With DFT (r2SCAN), we obtain for chalcopyrite zinc silicon nitride (temperature: 300) a lattice thermal conductivity κ_L in the c direction at 300 K from the phonon BTE with the r2SCAN functional of 57.65 W/m·K. Calculations on CdSbAs [I212121] (temperature: 300) with r2SCAN+rVV10 yield a lattice thermal conductivity κ_L in the c direction at 300 K from the phonon BTE with the r2SCAN functional of 3.46 W/m·K. Calculations on Be₄IrEr [F4̄3m] (temperature: 300) with DFT (r2SCAN) yield a lattice thermal conductivity κ_L in the c direction at 300 K from the phonon BTE with the r2SCAN functional of 4.63 W/m·K. With DFT (r2SCAN), we obtain for AgCuSc2Te4 [R3m] (temperature: 300) a lattice thermal conductivity κ_L in the c direction at 300 K from the phonon BTE with the r2SCAN functional of 1.06 W/m·K. With DFT (r2SCAN), we obtain for Pt₃Ca₂O₈ [R3̄m] (temperature: 300) a lattice thermal conductivity κ_L in the c direction at 300 K from the phonon BTE with the r2SCAN functional of 16.05 W/m·K. With DFT (r2SCAN), we obtain for diboron trisulfide (B₂S₃) [Imm2] (temperature: 300) a lattice thermal conductivity κ_L in the c direction at 300 K from the phonon BTE with the r2SCAN functional of 39.08 W/m·K. Calculations on gallium antimonate (GaSbO₄) [I4₁md] (temperature: 300) with DFT (r2SCAN) yield a lattice thermal conductivity κ_L in the c direction at 300 K from the phonon BTE with the r2SCAN functional of 27.82 W/m·K. As measured, AlP (F-43m) has a thermal conductivity of 90 W/(m K) (zincblende, 298 K). Calculations on zinc-blende AlP [F-43m] (temperature: 300) with r2SCAN+rVV10 yield a lattice thermal conductivity κ_L in the c direction at 300 K from the phonon BTE with the r2SCAN functional of 105.66 W/m·K. With DFT (r2SCAN), we obtain for La₄PbSi₃O₁₃ [P6₃] (temperature: 300) a lattice thermal conductivity κ_L in the c direction at 300 K from the phonon BTE with the r2SCAN functional of 1.29 W/m·K. Calculations on BeZnS₂ [I4̄2d] (temperature: 300) with r2SCAN+rVV10 yield a lattice thermal conductivity κ_L in the c direction at 300 K from the phonon BTE with the r2SCAN functional of 22.04 W/m·K. With r2SCAN+D4, we obtain for ScBiTe₃ [C2/c] (temperature: 300) a lattice thermal conductivity κ_L in the c direction at 300 K from the phonon BTE with the r2SCAN functional of 0.89 W/m·K. With r2SCAN+rVV10, we obtain for TlGeTe₂ [P2₁/c] (temperature: 300) a lattice thermal conductivity κ_L in the c direction at 300 K from the phonon BTE with the r2SCAN functional of 0.35 W/m·K. When WS2 (P63/mmc) is measured, the thermal conductivity is 2.9 W/(m K) (along c, 295 K, frequency-domain thermoreflectance). Calculations on tungstenite (tungsten disulphide) [P6₃/mmc] (temperature: 300) with r2SCAN+rVV10 yield a lattice thermal conductivity κ_L in the c direction at 300 K from the phonon BTE with the r2SCAN functional of 1.90 W/m·K and an increase in lattice thermal conductivity on isotopic purification at 300 K (dispersion-corrected r2SCAN) of 32.5 %. With DFT (r2SCAN), we obtain for aluminium arsenate (AlAsO₄) [Cmmm] (temperature: 300) a lattice thermal conductivity κ_L in the c direction at 300 K from the phonon BTE with the r2SCAN functional of 69.33 W/m·K. Calculations on PtPdS₂ [Pmmm] (temperature: 300) with DFT (r2SCAN) yield a lattice thermal conductivity κ_L in the c direction at 300 K from the phonon BTE with the r2SCAN functional of 41.31 W/m·K. Calculations on MgBeTe2 [I-42d] (temperature: 300) with r2SCAN+rVV10 yield a lattice thermal conductivity κ_L in the c direction at 300 K from the phonon BTE with the r2SCAN functional of 14.21 W/m·K. Calculations on IrPt₂TeSe₅ [Pm] (temperature: 300) with DFT (r2SCAN) yield a lattice thermal conductivity κ_L in the c direction at 300 K from the phonon BTE with the r2SCAN functional of 4.62 W/m·K. Calculations on MgAg₂GeTe₄ [Pmn2₁] (temperature: 300) with DFT (r2SCAN) yield a lattice thermal conductivity κ_L in the c direction at 300 K from the phonon BTE with the r2SCAN functional of 0.89 W/m·K. Calculations on ZrBiSrCs₃Te₃ [P2₁/c] (temperature: 300) with DFT (r2SCAN) yield a lattice thermal conductivity κ_L in the c direction at 300 K from the phonon BTE with the r2SCAN functional of 0.18 W/m·K. Calculations on AlSiCN [P3m1] (temperature: 300) with DFT (r2SCAN) yield a lattice thermal conductivity κ_L in the c direction at 300 K from the phonon BTE with the r2SCAN functional of 234.46 W/m·K. Calculations on ordered Mg₀.₇₅Cd₀.₂₅Sb₂ [C222] (temperature: 300) with r2SCAN+rVV10 yield a lattice thermal conductivity κ_L in the c direction at 300 K from the phonon BTE with the r2SCAN functional of 2.61 W/m·K. Calculations on AuSi₂P₃ [Cc] (temperature: 300) with r2SCAN+rVV10 yield a lattice thermal conductivity κ_L in the c direction at 300 K from the phonon BTE with the r2SCAN functional of 7.27 W/m·K. Calculations on magnesium iron hexahydride (Mg₂FeH₆) [Fm3̄m] (temperature: 300) with DFT (r2SCAN) yield a lattice thermal conductivity κ_L in the c direction at 300 K from the phonon BTE with the r2SCAN functional of 7.46 W/m·K. Calculations on Ta₄SnPb₂O₁₃ [Cm] (temperature: 300) with DFT (r2SCAN) yield a lattice thermal conductivity κ_L in the c direction at 300 K from the phonon BTE with the r2SCAN functional of 1.24 W/m·K. Experimentally, CuAlO2 (delafossite, R-3m) has a thermal conductivity of 3.5 W/(m K) (298 K). With DFT (r2SCAN), we obtain for 2H-copper(I) aluminate [P6₃/mmc] (temperature: 300) a lattice thermal conductivity κ_L in the c direction at 300 K from the phonon BTE with the r2SCAN functional of 81.16 W/m·K. Calculations on SnIn₂MgP₄ [I4̄2m] (temperature: 300) with r2SCAN+rVV10 yield a lattice thermal conductivity κ_L in the c direction at 300 K from the phonon BTE with the r2SCAN functional of 25.32 W/m·K. With DFT (r2SCAN), we obtain for MgPtO3 [R3c] (temperature: 300) a lattice thermal conductivity κ_L in the c direction at 300 K from the phonon BTE with the r2SCAN functional of 45.52 W/m·K. Calculations on Sn₂PtPdZr₂ [P4̄m2] (temperature: 300) with DFT (r2SCAN) yield a lattice thermal conductivity κ_L in the c direction at 300 K from the phonon BTE with the r2SCAN functional of 11.88 W/m·K and an increase in κ_L from natural abundance to isotopically pure at 300 K in r2SCAN of 5.1 %. Calculations on VCuLi₂Se₄ [P4̄2m] (temperature: 300) with DFT (r2SCAN) yield a lattice thermal conductivity κ_L in the c direction at 300 K from the phonon BTE with the r2SCAN functional of 7.12 W/m·K. With DFT (r2SCAN), we obtain for Bi₂Al₈GaInSb₈ [P3m1] (temperature: 300) a lattice thermal conductivity κ_L in the c direction at 300 K from the phonon BTE with the r2SCAN functional of 7.22 W/m·K. With r2SCAN+rVV10, we obtain for Cs4Pb3Ge [P-43n] (temperature: 300) a lattice thermal conductivity κ_L in the c direction at 300 K from the phonon BTE with the r2SCAN functional of 0.23 W/m·K. Calculations on Si2TeS3 [C2] (temperature: 300) with r2SCAN+rVV10 yield a lattice thermal conductivity κ_L in the c direction at 300 K from the phonon BTE with the r2SCAN functional of 10.62 W/m·K.